## TiO2-II (Pbcn)
PBEsol results
cell volume per atom: 10.2 Å³/atom
lab value: TiO2 (P42/mnm): volume = 10.39 Å³/atom (diffraction)